Simulation summary

At the r2SCAN meta-GGA level, K<sub>2</sub>Mg<sub>6</sub>Pb<sub>3</sub> in P-62m shows an energy of formation of -0.1 eV/atom. At the r2SCAN meta-GGA level, boron antimonide in F-43m shows an energy of formation of 0.3 eV/atom. According to r2SCAN meta-GGA, the (110) surface of YAl3Ge3 in Cmc21 has a surface energy of 0.8 J/m2. At the r2SCAN meta-GGA level, Y<sub>3</sub>Ru<sub>2</sub>Cu in P4/mmm (spin-orbit: if heavy) shows a phonon-limited resistivity at 300 K along the best direction in r2SCAN, with any correction for spin-orbit coupling of 10.08 μΩ cm, a ratio of the highest to the lowest resistivity by direction in r2SCAN, with any correction for spin-orbit coupling of 1.50, a phonon-limited resistivity at 77 K by Ziman's formula of 2.37 μΩ cm, a rise of the phonon-limited resistivity with temperature at 300 K in r2SCAN, with any correction for spin-orbit coupling of 0.352 % per K, a Drude lifetime of the electrons at 300 K in r2SCAN, with any correction for spin-orbit coupling of 17.5 fs and a plasma energy in r2SCAN, with any correction for spin-orbit coupling of 4.64 eV. According to r2SCANh, of the electrons alone, at long wavelengths, Sr<sub>7</sub>Mo<sub>4</sub>O<sub>19</sub> in C2/m has a birefringence of 0.093 and a refractive index of 2.088. At the HSE06 hybrid DFT level, Ba<sub>3</sub>Cu<sub>2</sub>O<sub>5</sub> in Immm (remark: without scattering by spins) shows a lattice thermal conductivity along a at 300 K by the Boltzmann equation in HSE06 of 4.33 W/(m K), a lattice thermal conductivity along b at 300 K by the Boltzmann equation in HSE06 of 5.32 W/(m K), a lattice thermal conductivity along c at 300 K by the Boltzmann equation in HSE06 of 3.74 W/(m K), a mean lattice thermal conductivity with one isotope of each element at 300 K by the Boltzmann equation in HSE06 of 4.48 W/(m K) and a lattice thermal conductivity in its best direction at 300 K by the Boltzmann equation in HSE06 of 5.32 W/(m K). At the Ziman's formula (on r2SCAN's electron-phonon coupling, with PBEsol's spin-orbit correction) level, ScHf<sub>6</sub>N<sub>8</sub> in Fm-3m shows a rise of the phonon-limited resistivity with temperature at 300 K in r2SCAN, with any correction for spin-orbit coupling of 0.448 % per K. At the r2SCAN+rVV10 level, Sc4AsTe3 in P63/mmc shows an energy of formation of -1.5 eV/atom. At the r2SCAN meta-GGA level, a NaBa<sub>4</sub>Cd<sub>3</sub>(010) slab in Pmmm shows a surface energy of 0.4 J/m2. At the r2SCAN+rVV10 level, a CsCl-type indium(II) telluride(111) slab shows a surface energy of 0.1 J/m2. According to r2SCAN meta-GGA, the (10-11) surface of hexagonal diamond Si in P63/mmc has a surface energy of 1.6 J/m2. Experiment gives Si (Fd-3m) a surface energy of 1.24 J/m². According to r2SCAN meta-GGA, SrZrP<sub>2</sub> in R-3m has a free path beyond which half of the heat is carried at 300 K by the Boltzmann equation in r2SCAN of 28.3 nm and a share of the heat-carrying phonons' scattering that is by four-phonon collisions at 300 K by the Boltzmann equation in r2SCAN of 6.0 %. At the r2SCAN+rVV10 level, CaIn2P2 in P63/mmc shows a density of 4.49 g/cm³, an energy above competing phases of -68 meV/atom and a cohesive energy of 3.69 eV/atom. At the HSE06+D3 level, Sb<sub>2</sub>SeS<sub>2</sub> in R-3m shows a calculated least direct gap of 0.69 eV, a density of 5.38 g/cm³ and an energy above competing phases of 85 meV/atom. In experiments on Sb2SeS2 (alloy, Pnma), the band gap is 1.42 eV (film, optical transmission). At the r2SCAN meta-GGA level, the (210) surface of AgCr2Te4 in Fd-3m shows a surface energy of 0.6 J/m2. At the r2SCAN meta-GGA level, SnV<sub>2</sub>O<sub>6</sub> in P4<sub>2</sub>/mnm shows a density of 5.55 g/cm³, an energy above competing phases of 36 meV/atom and a cohesive energy of 5.64 eV/atom.